DFT results

We ran r2SCAN on Al3Ag2La (space group P6/mmm) and found that its volume per atom is 19.8 Å3/atom. When SnMgCa (space group P4/nmm) is calculated with r2SCAN, the volume per atom is 27.5 Å3/atom. In the lab, SnMgCa (Pnma) shows a volume of 26.68 Å³/atom (diffraction). When Ag2CuMg3 (space group P4/mmm) is calculated with MS-PBEl, the volume per atom is 17.2 Å3/atom. When V2TaSi2 (space group P4/mbm) is calculated with r2SCAN, the volume per atom is 13.9 Å3/atom. We ran PET-MAD-S 1.6 (machine-learned potential) on CdGaInO4 (space group R3m) and found that its volume per atom is 12.7 Å3/atom. We ran HSE06 on Al4Pt4RhIr (space group C2/m) and found that its volume per atom is 15.0 Å3/atom. When Pt2PbSrBa2O6 (space group Cm) (ε_biax = -1.6% in the (010) plane) is calculated with r2SCAN, the volume per atom is 16.2 Å3/atom. When ZrSc3As2 (space group P-4m2) is calculated with PET-MAD-S 1.6 (machine-learned potential), the volume per atom is 20.0 Å3/atom. When Sc2La2Si2N (space group I4/mmm) is calculated with rSCAN, the volume per atom is 21.9 Å3/atom. We ran PBEsol on PdKRbC2 (space group P3m1) and found that its volume per atom is 24.6 Å3/atom. When RuWTa4 (space group P4/mmm) is calculated with PBEsol, the volume per atom is 16.5 Å3/atom. We ran PBEsol on VO (space group P4/nmm) and found that its volume per atom is 8.7 Å3/atom. Experiment gives VO (Fm-3m) a volume of 8.57 Å³/atom (diffraction). When ThCs2Br5I (space group I4mm) (-1.6% uniaxial strain parallel to [100]) is calculated with r2SCAN, the volume per atom is 41.9 Å3/atom. We ran PBEsol on InPdHf4 (space group P2/m) and found that its volume per atom is 20.2 Å3/atom. When MgCdS2 (space group P4/mmm) is calculated with WC, the volume per atom is 19.0 Å3/atom. We ran PET-OMAD-S (machine-learned potential) on Li2MgSiSe4 (space group I-42m) and found that its volume per atom is 23.0 Å3/atom. When Sn3Si2 (space group R-3m) is calculated with optB88-vdW, the volume per atom is 29.7 Å3/atom. We ran PET-MAD-S 1.6 (machine-learned potential) on Mg3In2 (space group P-3m1) and found that its volume per atom is 24.9 Å3/atom. When PtNb (space group Pmma) (-1.6% uniaxial strain parallel to [001]) is calculated with PBEsol, the volume per atom is 15.8 Å3/atom. We ran optB86b-vdW on ZnS (space group P6222) and found that its volume per atom is 17.9 Å3/atom. As measured, ZnS (10-layer polytype, P63mc) has a volume of 19.76 Å³/atom (diffraction). We ran r2SCAN+rVV10 on Hf3N2 (space group R3m) and found that its volume per atom is 13.7 Å3/atom. We ran HSE06 on CoCeGe3 (space group Fmm2) and found that its volume per atom is 17.4 Å3/atom. In experiments on CoCeGe3 (I4mm), the volume is 18.34 Å³/atom (diffraction). We ran WC on Al3InN4 (space group Pm) and found that its volume per atom is 11.7 Å3/atom. We ran PET-OMat-S (machine-learned potential) on Al3Ru (space group P-3m1) and found that its volume per atom is 15.5 Å3/atom.